orthorhombic Ca5Au2Tl4 (Pbam, no. 55) | r²SCAN | compression modulus 42 GPa
triclinic CsZn4Ga5Te3Se9 (P1, no. 1) | r2SCAN+rVV10 | density 5.26 g cm⁻³ | energy above the lowest-energy combination of other phases -5 meV atom⁻¹ | E_coh per atom 3.26 eV per atom
monoclinic PtIn (C2/m, no. 12) | r²SCAN | shear modulus 45 GPa | Young's modulus 123 GPa
hexagonal LuCuO2 (P6_3/mmc, no. 194) | DD-r2SCANH with spin-orbit coupling | theoretical bandgap 4.51 eV
lacunar spinel GaV4S8 (F-43m, no. 216) | r²SCAN | formation energy -1.14 eV per atom
trirutile NiSb2O6 | r2SCAN+U | theoretical bandgap 1.94 eV [measured: NiSb2O6 (tetragonal trirutile, P42/mnm): band gap = 3.2 eV (powder, nanostructure, UV-vis absorption)]
rhombohedral Zr3N4 (R3m, no. 160) | GGA-PBEsol | compression modulus 213 GPa [measured: Zr3N4 (cubic, I-43d): bulk modulus = 224 GPa]
GaSiTe (P-3m1) | HSE | theoretical bandgap 1.12 eV
orthorhombic Zr3Al6Ge (Cmmm, no. 65) | r²SCAN | net magnetic moment μ 0.00 μB per atom
MgHgS2 (I-42d), (101) surface | r²SCAN | surface energy per unit area 0.54 J/m²
Sc2Fe2RuAl (C2/m), (100) surface | r²SCAN | surface energy per unit area 1.91 J/m²
Hf2Ta4Rh5Ir2Sb7 (P1), (01-1) surface | r²SCAN (remark: may be polar) | surface energy per unit area 1.75 J/m²
monoclinic Ca2LaGa3ZrSi2O14 (C2, no. 5) | HSE06, of the electrons alone, at long wavelengths | birefringence 0.041 | refraction index 1.791
tetragonal TiNbCN (P4/mmm, no. 123) | r²SCAN | theoretical bandgap 0.00 eV
monoclinic Sr3LaAlNb4SiO14 (P2_1, no. 4) | SCAN | net magnetic moment μ 0.00 μB per atom
orthorhombic Nb8W5Ir3 (Pmmm, no. 47) | r²SCAN | shear modulus 122 GPa | Young's modulus 316 GPa
orthorhombic BaSrLaAlO5 (Pbcm, no. 57) | HSE | theoretical bandgap 5.39 eV
hexagonal CsHf2Te3 (P-6m2, no. 187), (10-11) facet | r²SCAN | surface energy per unit area 0.37 J/m²
orthorhombic Fe5Co4Ge (Cmmm, no. 65) | r²SCAN | formation energy -0.18 eV per atom
cubic VReFeSi (F-43m, no. 216) | r²SCAN | compression modulus 285 GPa
monoclinic SrB2S4 (P2_1/c, no. 14) | r²SCAN | shear modulus 28 GPa | Young's modulus 71 GPa
orthorhombic Y8RhSe7 (Cmmm, no. 65) | r²SCAN | compression modulus 75 GPa
NaPtGa2 (Pnma) | r2SCAN+rVV10 | density 8.28 g cm⁻³ | energy above the lowest-energy combination of other phases -5 meV atom⁻¹ | E_coh per atom 3.83 eV per atom | D(E_F) 0.26 per eV per atom
UTiNi2H6 (Amm2) | r²SCAN | density 8.41 g cm⁻³ | energy above the lowest-energy combination of other phases 101 meV atom⁻¹ | E_coh per atom 3.65 eV per atom | D(E_F) 0.36 per eV per atom